orthorhombic MgPtSc [Pnma] | PET-MAD-S 1.6 (machine-learned potential) | shear modulus (Hill average): 26.12 GPa | Young's modulus (Hill average): 71.08 GPa | Poisson's ratio (Hill average): 0.361 | longitudinal speed of sound in a polycrystal: 3.935 km/s | transverse speed of sound in a polycrystal: 1.837 km/s | elastic Debye temperature: 231.2 K
monoclinic MoSe2Te2V [Pm], 2D form, number of layers: 1 | v2-sregTM | density of states within about 0.2 eV of the Fermi level: 0.516 states/eV per atom | spin polarisation near the Fermi level: -24.14 % | largest spin moment on one atom: 0.789 μB
Ta4Pd [Fmmm] | PET-OMat-S (machine-learned potential) | shear modulus (Hill average): 55.40 GPa | Young's modulus (Hill average): 151.5 GPa | Poisson's ratio (Hill average): 0.367 | longitudinal speed of sound in a polycrystal: 4.106 km/s | transverse speed of sound in a polycrystal: 1.879 km/s | elastic Debye temperature: 242.5 K
tetragonal MoO4Zr(110) surface [I4_1/amd], 8.8 Å slab | DFT (r2SCAN) | ionization energy: 4.21 eV
PtAg2 [P2/m], (001) surface, 12.3 Å film | MS-B86bl | calculated band gap: 0.00 eV
trigonal Au3Cu5Sn8 [P3m1], neutral Au-site vacancy (VAu) (site 1 of 3), 48-atom host supercell, chemical potentials taken from the elemental phases | DFT-PBEsol | formation energy: 1.02 eV
monoclinic AuCuF6(010) surface [P2_1/c], 11.0 Å slab | vdW-DF2 | work function: 8.98 eV
trigonal As2BaO8Ti [P-3], Sn incorporated on the As sublattice (SnAs), 1 out of 6 | DFT-PBEsol | net spin moment of the cell: 1 μB | largest spin moment on one atom: 0.533 μB
antifluorite dicalcium stannide | hybrid DFT (HSE06) | calculated band gap: 1.05 eV; vs measured: Ca2Sn (PbCl2 type, Pnma): band gap = 0.9 eV
monoclinic Ge3Ni2Pd2Ru4Si5 [Cm] | DFT-PBEsol | density of states within about 0.4 eV of the Fermi level: 0.344 states/eV per atom | energy of mixing from Ru2PdNiGe4 and Ru2PdNiSi4 in the Pm structure: 11.48 meV/atom
trigonal cesium chlorostannate [P-3m1] | DFT-PBEsol | formation energy: -1.59 eV/atom
Sc2ZrPd [P4/mmm], (110) surface, 11.6 Å film | HISS | work function: 3.42 eV
monoclinic HfPtSe3Te [C2/m], 2D form, number of layers: 1 | r2SCAN+rVV10 (remark: doubtful: it includes the strain energy of another functional's geometry) | formation energy: -0.76 eV/atom
Ti2ZrMoSe8 [C2/m], sheet, 1 layer | r2SCAN+rVV10 | net magnetic moment: 0.18 μB/atom
hexagonal B8MgTa3 [P6/mmm], neutral interstitial H (H_i), 48 atoms/cell | rVV10 | density of states within about 0.4 eV of the Fermi level: 0.218 states/eV per atom
Zr2PtGe [P21/m], (010) surface, 5.9 Å film | MS0 (remark: doubtful: it includes the strain energy of another functional's geometry) | surface energy: 1.95 J/m2
monoclinic CaCl6Mn [C2] | rVV10 (remark: without LO-TO splitting) | highest zone-center phonon frequency: 326 cm-1
tetragonal magnesium telluride [P4_2/mnm] | revTPSS | volume: 35.6 Å³/atom; vs measured: MgTe (P63mc): volume = 33.00 Å³/atom (diffraction)
VCo3 [P63/mmc], (0001) surface, 18.0 Å film | DFT-PBEsol (remark: doubtful) | mean distance to the nearest neighbour: 2.407 Å | distance between the film's outermost nuclei: 15.93 Å | shortest distance between two atoms: 2.347 Å
tetragonal CuGaPt2(100) surface [I4/mmm], 9.9 Å slab | HISS+SOC | calculated band gap: 0.00 eV
rhombohedral In3Se8Sn3 [R-3m], Te incorporated on the Se sublattice (TeSe) (next to 1 In and 3 Sn), 1 out of 16 | DFT (r2SCAN) | substitution energy: 0.51 eV
CrFeRh14 [P4/mmm] | DFT (r2SCAN) (remark: doubtful) | lattice constant a: 5.367 Å | lattice constant c: 7.568 Å
Mg4Ac4Ge4IBr3 [Pm] | rev-vdW-DF2 | mean distance from Br to its 3 nearest neighbours: 3.212 Å | mean distance from I to its 3 nearest neighbours: 3.416 Å
FrLuS2 [R-3m], (11-20) surface, 4.0 Å film | DFT-PBEsol | ionization energy: 5.02 eV
orthorhombic Ir6Ti5Zn [Immm] | DFT (r2SCAN) | volume: 14.6 Å³/atom
hexagonal AlCaCu2 [P6_3/mmc] | hybrid DFT (HSE06) (remark: doubtful: it includes the strain energy of another functional's geometry) | formation energy: -0.25 eV/atom
Y2CS [P63/mmc], Si substituting for C, 1 in 8 | DFT (r2SCAN) | lattice constant a: 3.756 Å | lattice constant c: 12.97 Å | mean distance from the doped site to its 6 nearest neighbours: 2.699 Å | change in volume per atom: 3.004 %
orthorhombic Al6As3GaP4 [Imm2], neutral As antisite on the Al site (AsAl) (next to 1 As and 3 P), 28 atoms/cell | hybrid DFT (HSE06) | calculated widest gap near the Fermi level: 0.513 eV | calculated gap between filled and empty levels: 0.513 eV
orthorhombic AlBi4PbSr2 [Pmma] | hybrid DFT (HSE06) | density of states within about 0.4 eV of the Fermi level: 0.414 states/eV per atom
Mo5S3Se7 [Cm] | HSE06+D3(BJ) (remark: doubtful: it includes the strain energy of another functional's geometry) | formation energy: -0.83 eV/atom
rhombohedral CrN4Ti3(11-20) surface [R-3m], 7.4 Å slab | DFT-PBEsol (remark: doubtful: the result may have an error that comes from the set-up or the analysis) | largest spin moment on one atom: 1.816 μB
rhombohedral CoCr3Nb2 [R-3m] | r2SCAN+rVV10 | density of states within about 0.4 eV of the Fermi level: 1.296 states/eV per atom